Computed values

With Boltzmann equation in PET-MAD, on a structure that the potential relaxed and DFT didn't, we obtain for NaLuF₄ (I4₁/amd, #141) (temperature: 300) an average κL at 300 K (MLIP, BTE) of 3.16 W/m·K, a κL along the highest-κL direction (BTE, MLIP, 300 K) of 3.30 W/m·K, a min. principal κL (300 K, BTE, MLIP) of 3.09 W/m·K, a max-to-min anisotropy ratio of the phonon thermal conductivity at 300 K from BTE calculations with a machine-learned force field of 1.07, an average isotopically pure lattice thermal conductivity at 300 K (BTE, machine-learning potential) of 3.16 W/m·K and a mode-averaged relative phonon linewidth ⟨Γ/ω⟩ (MLFF + BTE, 300 K) of 5.5 %. With Boltzmann equation in PET-MAD, on a structure that the potential relaxed and DFT didn't, we obtain for Hf₂N₂Se (P3̄m1, #164) (temperature: 300) an average κL at 300 K (MLIP, BTE) of 9.21 W/m·K, a κL along the highest-κL direction (BTE, MLIP, 300 K) of 11.38 W/m·K, a min. principal κL (300 K, BTE, MLIP) of 4.85 W/m·K, a max-to-min anisotropy ratio of the phonon thermal conductivity at 300 K from BTE calculations with a machine-learned force field of 2.34, an average isotopically pure lattice thermal conductivity at 300 K (BTE, machine-learning potential) of 9.66 W/m·K and a mode-averaged relative phonon linewidth ⟨Γ/ω⟩ (MLFF + BTE, 300 K) of 1.0 %. Calculations on NaBiO₃ (R3c, #161) (temperature: 300) with Boltzmann equation in PET-MAD, on a structure that the potential relaxed and DFT didn't yield an average κL at 300 K (MLIP, BTE) of 4.63 W/m·K, a κL along the highest-κL direction (BTE, MLIP, 300 K) of 4.68 W/m·K, a min. principal κL (300 K, BTE, MLIP) of 4.60 W/m·K, a max-to-min anisotropy ratio of the phonon thermal conductivity at 300 K from BTE calculations with a machine-learned force field of 1.02, an average isotopically pure lattice thermal conductivity at 300 K (BTE, machine-learning potential) of 4.63 W/m·K and a mode-averaged relative phonon linewidth ⟨Γ/ω⟩ (MLFF + BTE, 300 K) of 3.2 %. Calculations on La2NICl2 (Ima2) (temperature: 300) with Boltzmann equation in PET-MAD, on a structure that the potential relaxed and DFT didn't yield an average κL at 300 K (MLIP, BTE) of 0.91 W/m·K, a κL along the highest-κL direction (BTE, MLIP, 300 K) of 1.83 W/m·K, a min. principal κL (300 K, BTE, MLIP) of 0.36 W/m·K, a max-to-min anisotropy ratio of the phonon thermal conductivity at 300 K from BTE calculations with a machine-learned force field of 5.09, an average isotopically pure lattice thermal conductivity at 300 K (BTE, machine-learning potential) of 0.93 W/m·K and a mode-averaged relative phonon linewidth ⟨Γ/ω⟩ (MLFF + BTE, 300 K) of 5.1 %. With Boltzmann equation in PET-OMat, on a structure that the potential relaxed and DFT didn't, we obtain for TiFeOsSi (P4/nmm, #129) (temperature: 300) an average κL at 300 K (MLIP, BTE) of 16.90 W/m·K, a κL along the highest-κL direction (BTE, MLIP, 300 K) of 18.76 W/m·K, a min. principal κL (300 K, BTE, MLIP) of 13.18 W/m·K, a max-to-min anisotropy ratio of the phonon thermal conductivity at 300 K from BTE calculations with a machine-learned force field of 1.42, an average isotopically pure lattice thermal conductivity at 300 K (BTE, machine-learning potential) of 17.57 W/m·K and a mode-averaged relative phonon linewidth ⟨Γ/ω⟩ (MLFF + BTE, 300 K) of 0.5 %. Calculations on ZnB₈O₆ (C2/m, #12) (temperature: 300) with Boltzmann equation in PET-MAD, on a structure that the potential relaxed and DFT didn't yield an average κL at 300 K (MLIP, BTE) of 8.00 W/m·K, an average isotopically pure lattice thermal conductivity at 300 K (BTE, machine-learning potential) of 8.58 W/m·K, a mode-averaged relative phonon linewidth ⟨Γ/ω⟩ (MLFF + BTE, 300 K) of 1.4 %, a proportion of lattice thermal conductivity due to interband phonon tunnelling at 300 K (Boltzmann transport, machine-learned interatomic potential) of 5 %, a τ_4ph⁻¹/τ_tot⁻¹ for heat-carrying phonons at T = 300 K (machine-learned potential, Boltzmann equation) of 7 % and a MLIP-BTE mean free path Λ50 at 50% thermal conductivity accumulation at 300 K of 12.6 nm. With Boltzmann equation in PET-OMAD (on a structure that the potential relaxed and DFT didn't), we obtain for BaSrBe4N4 (I422) (temperature: 300) an average κL at 300 K (MLIP, BTE) of 8.60 W/m·K, a κL along the highest-κL direction (BTE, MLIP, 300 K) of 11.20 W/m·K, a min. principal κL (300 K, BTE, MLIP) of 3.30 W/m·K, a max-to-min anisotropy ratio of the phonon thermal conductivity at 300 K from BTE calculations with a machine-learned force field of 3.38, an average isotopically pure lattice thermal conductivity at 300 K (BTE, machine-learning potential) of 8.60 W/m·K and a mode-averaged relative phonon linewidth ⟨Γ/ω⟩ (MLFF + BTE, 300 K) of 1.9 %. With Boltzmann equation in PET-OMat, on a structure that the potential relaxed and DFT didn't, we obtain for Rb₂UO₄ (Pbam, #55) (temperature: 300) an average κL at 300 K (MLIP, BTE) of 2.76 W/m·K, a κL along the highest-κL direction (BTE, MLIP, 300 K) of 5.81 W/m·K, a min. principal κL (300 K, BTE, MLIP) of 1.19 W/m·K, a max-to-min anisotropy ratio of the phonon thermal conductivity at 300 K from BTE calculations with a machine-learned force field of 4.86, an average isotopically pure lattice thermal conductivity at 300 K (BTE, machine-learning potential) of 2.77 W/m·K and a mode-averaged relative phonon linewidth ⟨Γ/ω⟩ (MLFF + BTE, 300 K) of 3.4 %. With Boltzmann equation in PET-MAD, on a structure that the potential relaxed and DFT didn't, we obtain for PtGe₂O₆ (Pmn2₁, #31) (temperature: 300) an average κL at 300 K (MLIP, BTE) of 23.36 W/m·K, a κL along the highest-κL direction (BTE, MLIP, 300 K) of 34.23 W/m·K, a min. principal κL (300 K, BTE, MLIP) of 15.61 W/m·K, a max-to-min anisotropy ratio of the phonon thermal conductivity at 300 K from BTE calculations with a machine-learned force field of 2.19, an average isotopically pure lattice thermal conductivity at 300 K (BTE, machine-learning potential) of 23.89 W/m·K and a mode-averaged relative phonon linewidth ⟨Γ/ω⟩ (MLFF + BTE, 300 K) of 0.8 %. With Boltzmann equation in PET-MAD, on a structure that the potential relaxed and DFT didn't, we obtain for SrAl₂GeO₆ (P6₃/m, #176) (temperature: 300) an average κL at 300 K (MLIP, BTE) of 10.58 W/m·K, a κL along the highest-κL direction (BTE, MLIP, 300 K) of 12.81 W/m·K, a min. principal κL (300 K, BTE, MLIP) of 6.11 W/m·K, a max-to-min anisotropy ratio of the phonon thermal conductivity at 300 K from BTE calculations with a machine-learned force field of 2.10, an average isotopically pure lattice thermal conductivity at 300 K (BTE, machine-learning potential) of 10.89 W/m·K and a mode-averaged relative phonon linewidth ⟨Γ/ω⟩ (MLFF + BTE, 300 K) of 1.2 %. Calculations on monoclinic ZnWO₄ (temperature: 300) with Boltzmann equation in PET-MAD, on a structure that the potential relaxed and DFT didn't yield an average κL at 300 K (MLIP, BTE) of 3.46 W/m·K, a κL along the highest-κL direction (BTE, MLIP, 300 K) of 5.22 W/m·K, a min. principal κL (300 K, BTE, MLIP) of 2.01 W/m·K, a max-to-min anisotropy ratio of the phonon thermal conductivity at 300 K from BTE calculations with a machine-learned force field of 2.60, an average isotopically pure lattice thermal conductivity at 300 K (BTE, machine-learning potential) of 3.48 W/m·K and a mode-averaged relative phonon linewidth ⟨Γ/ω⟩ (MLFF + BTE, 300 K) of 3.3 %. Experimentally, it has a thermal conductivity of 4.54 W/(m K) (along c, 300 K, steady-state longitudinal heat flow). With Boltzmann equation in PET-MAD, on a structure that the potential relaxed and DFT didn't, we obtain for ZnGa2TiN4 (I-42m) (temperature: 300) an average κL at 300 K (MLIP, BTE) of 67.69 W/m·K, a κL along the highest-κL direction (BTE, MLIP, 300 K) of 68.30 W/m·K, a min. principal κL (300 K, BTE, MLIP) of 66.48 W/m·K, a max-to-min anisotropy ratio of the phonon thermal conductivity at 300 K from BTE calculations with a machine-learned force field of 1.03, an average isotopically pure lattice thermal conductivity at 300 K (BTE, machine-learning potential) of 72.99 W/m·K and a mode-averaged relative phonon linewidth ⟨Γ/ω⟩ (MLFF + BTE, 300 K) of 0.5 %. With Boltzmann equation in PET-MAD, on a structure that the potential relaxed and DFT didn't, we obtain for BaNiO₂ (Cmcm, #63) (temperature: 300) an average κL at 300 K (MLIP, BTE) of 5.56 W/m·K, a κL along the highest-κL direction (BTE, MLIP, 300 K) of 11.51 W/m·K, a min. principal κL (300 K, BTE, MLIP) of 2.50 W/m·K, a max-to-min anisotropy ratio of the phonon thermal conductivity at 300 K from BTE calculations with a machine-learned force field of 4.61, an average isotopically pure lattice thermal conductivity at 300 K (BTE, machine-learning potential) of 5.75 W/m·K and a mode-averaged relative phonon linewidth ⟨Γ/ω⟩ (MLFF + BTE, 300 K) of 2.2 %. Calculations on CaAl₂ThO₆ (Pmn2₁, #31) (temperature: 300) with Boltzmann equation in PET-MAD, on a structure that the potential relaxed and DFT didn't yield an average κL at 300 K (MLIP, BTE) of 5.21 W/m·K, a κL along the highest-κL direction (BTE, MLIP, 300 K) of 5.96 W/m·K, a min. principal κL (300 K, BTE, MLIP) of 4.84 W/m·K, a max-to-min anisotropy ratio of the phonon thermal conductivity at 300 K from BTE calculations with a machine-learned force field of 1.23, an average isotopically pure lattice thermal conductivity at 300 K (BTE, machine-learning potential) of 5.22 W/m·K and a mode-averaged relative phonon linewidth ⟨Γ/ω⟩ (MLFF + BTE, 300 K) of 2.2 %. With Boltzmann equation in PET-MAD (on a structure that the potential relaxed and DFT didn't), we obtain for NaReN₂ (P6̄m2, #187) (temperature: 300) an average κL at 300 K (MLIP, BTE) of 71.20 W/m·K, a κL along the highest-κL direction (BTE, MLIP, 300 K) of 100.4 W/m·K, a min. principal κL (300 K, BTE, MLIP) of 12.9 W/m·K, a max-to-min anisotropy ratio of the phonon thermal conductivity at 300 K from BTE calculations with a machine-learned force field of 7.80, an average isotopically pure lattice thermal conductivity at 300 K (BTE, machine-learning potential) of 73.20 W/m·K and a mode-averaged relative phonon linewidth ⟨Γ/ω⟩ (MLFF + BTE, 300 K) of 0.6 %. Calculations on BaAlBO4 (P-6) (temperature: 300) with Boltzmann equation in PET-MAD, on a structure that the potential relaxed and DFT didn't yield an average κL at 300 K (MLIP, BTE) of 5.33 W/m·K, a κL along the highest-κL direction (BTE, MLIP, 300 K) of 7.69 W/m·K, a min. principal κL (300 K, BTE, MLIP) of 4.15 W/m·K, a max-to-min anisotropy ratio of the phonon thermal conductivity at 300 K from BTE calculations with a machine-learned force field of 1.85, an average isotopically pure lattice thermal conductivity at 300 K (BTE, machine-learning potential) of 5.36 W/m·K and a mode-averaged relative phonon linewidth ⟨Γ/ω⟩ (MLFF + BTE, 300 K) of 2.8 %. With Boltzmann equation in PET-MAD, on a structure that the potential relaxed and DFT didn't, we obtain for SrGa₄As₄ (P3̄m1, #164) (temperature: 300, grain: 50) an average κL at 300 K (MLIP, BTE) of 10.57 W/m·K, a κL along the highest-κL direction (BTE, MLIP, 300 K) of 11.63 W/m·K, a min. principal κL (300 K, BTE, MLIP) of 8.44 W/m·K, a max-to-min anisotropy ratio of the phonon thermal conductivity at 300 K from BTE calculations with a machine-learned force field of 1.38, an average isotopically pure lattice thermal conductivity at 300 K (BTE, machine-learning potential) of 10.70 W/m·K and a mode-averaged relative phonon linewidth ⟨Γ/ω⟩ (MLFF + BTE, 300 K) of 0.8 %. Calculations on LiRhF4 (P21/c) (temperature: 300) with Boltzmann equation in PET-MAD, on a structure that the potential relaxed and DFT didn't yield an average κL at 300 K (MLIP, BTE) of 5.46 W/m·K, a κL along the highest-κL direction (BTE, MLIP, 300 K) of 7.75 W/m·K, a min. principal κL (300 K, BTE, MLIP) of 3.09 W/m·K, a max-to-min anisotropy ratio of the phonon thermal conductivity at 300 K from BTE calculations with a machine-learned force field of 2.51, an average isotopically pure lattice thermal conductivity at 300 K (BTE, machine-learning potential) of 5.47 W/m·K and a mode-averaged relative phonon linewidth ⟨Γ/ω⟩ (MLFF + BTE, 300 K) of 3.5 %. With Boltzmann equation in PET-MAD (on a structure that the potential relaxed and DFT didn't), we obtain for CaCd2As2 (P-3m1) (temperature: 300, grain: 50) an average κL at 300 K (MLIP, BTE) of 2.30 W/m·K, a κL along the highest-κL direction (BTE, MLIP, 300 K) of 2.40 W/m·K, a min. principal κL (300 K, BTE, MLIP) of 2.10 W/m·K, a max-to-min anisotropy ratio of the phonon thermal conductivity at 300 K from BTE calculations with a machine-learned force field of 1.14, an average isotopically pure lattice thermal conductivity at 300 K (BTE, machine-learning potential) of 2.30 W/m·K and a mode-averaged relative phonon linewidth ⟨Γ/ω⟩ (MLFF + BTE, 300 K) of 3.8 %. Calculations on ZnReN₃ (Cc, #9) (temperature: 300, grain: 50) with Boltzmann equation in PET-MAD, on a structure that the potential relaxed and DFT didn't yield an average κL at 300 K (MLIP, BTE) of 5.06 W/m·K, a κL along the highest-κL direction (BTE, MLIP, 300 K) of 5.93 W/m·K, a min. principal κL (300 K, BTE, MLIP) of 4.22 W/m·K, a max-to-min anisotropy ratio of the phonon thermal conductivity at 300 K from BTE calculations with a machine-learned force field of 1.41, an average isotopically pure lattice thermal conductivity at 300 K (BTE, machine-learning potential) of 5.09 W/m·K and a mode-averaged relative phonon linewidth ⟨Γ/ω⟩ (MLFF + BTE, 300 K) of 2.1 %. With Boltzmann equation in PET-OMAD (on a structure that the potential relaxed and DFT didn't), we obtain for sulvanite Cu₃NbS₄ (temperature: 300) an average κL at 300 K (MLIP, BTE) of 4.57 W/m·K. Measurements on it find a thermal conductivity of 2.71 W/(m K) (polycrystal, 323 K, laser flash). Calculations on BeAuScS₃ (P6₃mc, #186) (temperature: 300) with Boltzmann equation in PET-OMAD, on a structure that the potential relaxed and DFT didn't yield an average κL at 300 K (MLIP, BTE) of 7.56 W/m·K, a κL along the highest-κL direction (BTE, MLIP, 300 K) of 7.91 W/m·K, a min. principal κL (300 K, BTE, MLIP) of 6.85 W/m·K, a max-to-min anisotropy ratio of the phonon thermal conductivity at 300 K from BTE calculations with a machine-learned force field of 1.16, an average isotopically pure lattice thermal conductivity at 300 K (BTE, machine-learning potential) of 7.63 W/m·K and a mode-averaged relative phonon linewidth ⟨Γ/ω⟩ (MLFF + BTE, 300 K) of 2.4 %. With Boltzmann equation in PET-MAD (on a structure that the potential relaxed and DFT didn't), we obtain for Na₂CN₂ (C2/m, #12) (temperature: 300) an average κL at 300 K (MLIP, BTE) of 4.90 W/m·K, a κL along the highest-κL direction (BTE, MLIP, 300 K) of 5.90 W/m·K, a min. principal κL (300 K, BTE, MLIP) of 3.90 W/m·K, a max-to-min anisotropy ratio of the phonon thermal conductivity at 300 K from BTE calculations with a machine-learned force field of 1.53, an average isotopically pure lattice thermal conductivity at 300 K (BTE, machine-learning potential) of 4.90 W/m·K and a mode-averaged relative phonon linewidth ⟨Γ/ω⟩ (MLFF + BTE, 300 K) of 3.4 %. With Boltzmann equation in PET-MAD (on a structure that the potential relaxed and DFT didn't), we obtain for K2Mg(CO3)2 (R-3m) (temperature: 300) an average κL at 300 K (MLIP, BTE) of 2.40 W/m·K, a κL along the highest-κL direction (BTE, MLIP, 300 K) of 2.70 W/m·K, a min. principal κL (300 K, BTE, MLIP) of 1.60 W/m·K, a max-to-min anisotropy ratio of the phonon thermal conductivity at 300 K from BTE calculations with a machine-learned force field of 1.75, an average isotopically pure lattice thermal conductivity at 300 K (BTE, machine-learning potential) of 2.40 W/m·K and a mode-averaged relative phonon linewidth ⟨Γ/ω⟩ (MLFF + BTE, 300 K) of 4.3 %. With Boltzmann equation in PET-MAD, on a structure that the potential relaxed and DFT didn't, we obtain for RbYBeF6 (P21/m) (temperature: 300) an average κL at 300 K (MLIP, BTE) of 2.18 W/m·K, a κL along the highest-κL direction (BTE, MLIP, 300 K) of 2.86 W/m·K, a min. principal κL (300 K, BTE, MLIP) of 1.80 W/m·K, a max-to-min anisotropy ratio of the phonon thermal conductivity at 300 K from BTE calculations with a machine-learned force field of 1.59, an average isotopically pure lattice thermal conductivity at 300 K (BTE, machine-learning potential) of 2.18 W/m·K and a mode-averaged relative phonon linewidth ⟨Γ/ω⟩ (MLFF + BTE, 300 K) of 3.6 %. With Boltzmann equation in PET-MAD (on a structure that the potential relaxed and DFT didn't), we obtain for ZnF₂ (I4₁/amd, #141) (temperature: 300) an average κL at 300 K (MLIP, BTE) of 5.00 W/m·K, a κL along the highest-κL direction (BTE, MLIP, 300 K) of 5.70 W/m·K, a min. principal κL (300 K, BTE, MLIP) of 3.70 W/m·K, a max-to-min anisotropy ratio of the phonon thermal conductivity at 300 K from BTE calculations with a machine-learned force field of 1.56, an average isotopically pure lattice thermal conductivity at 300 K (BTE, machine-learning potential) of 5.10 W/m·K and a mode-averaged relative phonon linewidth ⟨Γ/ω⟩ (MLFF + BTE, 300 K) of 5.0 %. Calculations on La₄OsBr₄ (C2/c, #15) (temperature: 300) with Boltzmann equation in PET-MAD, on a structure that the potential relaxed and DFT didn't yield an average κL at 300 K (MLIP, BTE) of 0.57 W/m·K, a κL along the highest-κL direction (BTE, MLIP, 300 K) of 0.75 W/m·K, a min. principal κL (300 K, BTE, MLIP) of 0.47 W/m·K, a max-to-min anisotropy ratio of the phonon thermal conductivity at 300 K from BTE calculations with a machine-learned force field of 1.59, an average isotopically pure lattice thermal conductivity at 300 K (BTE, machine-learning potential) of 0.57 W/m·K and a mode-averaged relative phonon linewidth ⟨Γ/ω⟩ (MLFF + BTE, 300 K) of 4.3 %. With Boltzmann equation in PET-MAD, on a structure that the potential relaxed and DFT didn't, we obtain for layered LiRhO₂ (temperature: 300) an average κL at 300 K (MLIP, BTE) of 6.09 W/m·K, a κL along the highest-κL direction (BTE, MLIP, 300 K) of 7.68 W/m·K, a min. principal κL (300 K, BTE, MLIP) of 2.90 W/m·K, a max-to-min anisotropy ratio of the phonon thermal conductivity at 300 K from BTE calculations with a machine-learned force field of 2.65, an average isotopically pure lattice thermal conductivity at 300 K (BTE, machine-learning potential) of 6.11 W/m·K and a mode-averaged relative phonon linewidth ⟨Γ/ω⟩ (MLFF + BTE, 300 K) of 6.8 %. Calculations on 2H-CuScO2 (P63/mmc) (temperature: 300) with Boltzmann equation in PET-MAD, on a structure that the potential relaxed and DFT didn't yield an average κL at 300 K (MLIP, BTE) of 24.20 W/m·K, a κL along the highest-κL direction (BTE, MLIP, 300 K) of 32.10 W/m·K, a min. principal κL (300 K, BTE, MLIP) of 20.26 W/m·K, a max-to-min anisotropy ratio of the phonon thermal conductivity at 300 K from BTE calculations with a machine-learned force field of 1.59, an average isotopically pure lattice thermal conductivity at 300 K (BTE, machine-learning potential) of 24.92 W/m·K and a mode-averaged relative phonon linewidth ⟨Γ/ω⟩ (MLFF + BTE, 300 K) of 1.4 %. Calculations on HgCdSn₂O₆ (Pmn2₁, #31) (temperature: 300) with Boltzmann equation in PET-MAD, on a structure that the potential relaxed and DFT didn't yield an average κL at 300 K (MLIP, BTE) of 2.76 W/m·K, a κL along the highest-κL direction (BTE, MLIP, 300 K) of 2.96 W/m·K, a min. principal κL (300 K, BTE, MLIP) of 2.51 W/m·K, a max-to-min anisotropy ratio of the phonon thermal conductivity at 300 K from BTE calculations with a machine-learned force field of 1.18, an average isotopically pure lattice thermal conductivity at 300 K (BTE, machine-learning potential) of 2.77 W/m·K and a mode-averaged relative phonon linewidth ⟨Γ/ω⟩ (MLFF + BTE, 300 K) of 3.7 %. With Boltzmann equation in PET-MAD, on a structure that the potential relaxed and DFT didn't, we obtain for GaB₂P₃O₁₂ (C2, #5) (temperature: 300) an average κL at 300 K (MLIP, BTE) of 11.45 W/m·K, a κL along the highest-κL direction (BTE, MLIP, 300 K) of 14.51 W/m·K, a min. principal κL (300 K, BTE, MLIP) of 9.86 W/m·K, a max-to-min anisotropy ratio of the phonon thermal conductivity at 300 K from BTE calculations with a machine-learned force field of 1.47, an average isotopically pure lattice thermal conductivity at 300 K (BTE, machine-learning potential) of 11.51 W/m·K and a mode-averaged relative phonon linewidth ⟨Γ/ω⟩ (MLFF + BTE, 300 K) of 1.1 %. Calculations on Cd2Ge3O8 (C2/m) (temperature: 300) with Boltzmann equation in PET-MAD, on a structure that the potential relaxed and DFT didn't yield an average κL at 300 K (MLIP, BTE) of 7.11 W/m·K, a κL along the highest-κL direction (BTE, MLIP, 300 K) of 8.94 W/m·K, a min. principal κL (300 K, BTE, MLIP) of 6.02 W/m·K, a max-to-min anisotropy ratio of the phonon thermal conductivity at 300 K from BTE calculations with a machine-learned force field of 1.49, an average isotopically pure lattice thermal conductivity at 300 K (BTE, machine-learning potential) of 7.21 W/m·K and a mode-averaged relative phonon linewidth ⟨Γ/ω⟩ (MLFF + BTE, 300 K) of 2.1 %.